Computed values

anatase titania in #141, -1.2% (001) biaxial strain by Buckingham (force field) → volume 11.2 Å³/atom [observed: unstrained TiO2 (I41/amd): volume 11.37 Å³/atom (298 K, diffraction)]